Calculated properties

r²SCAN+rVV10 gives a (01-12) slab of NdAuS2 [R-3m] a γ_surf of 0.51 J/m2.
optB86b-vdW predicts that Dy7InI8Cl16 [P2] has a ΔE_f of -1.99 eV/atom.
r²SCAN+U, scaled to measurement gives CaSnTeO6 [Pna21] a Mn²⁺ emission energy (r2SCAN+U) of 2.10 eV.
r²SCAN+rVV10 gives BiSb3S6 [Pmc21] a ΔE_f of -0.35 eV/atom.
r²SCAN+rVV10 predicts that Ta3S4 [P3m1] has a net magnetic moment μ of 0.00 Bohr magnetons per atom.
r2SCAN gives Gd8Ti4O19 [P-1] a shear modulus of 63 GPa and a modulus of elasticity of 163 GPa.
HSE06 predicts that NaLi3WO5 [P-1] has a calculated E_g (direct) of 5.12 eV.
r²SCAN+D4 gives tetragonal BiOI [P4/nmm] an average volume per atom of 24.9 A^3/atom. In the lab, BiOI (P4/nmm) shows a volume of 24.16 Å³/atom (diffraction).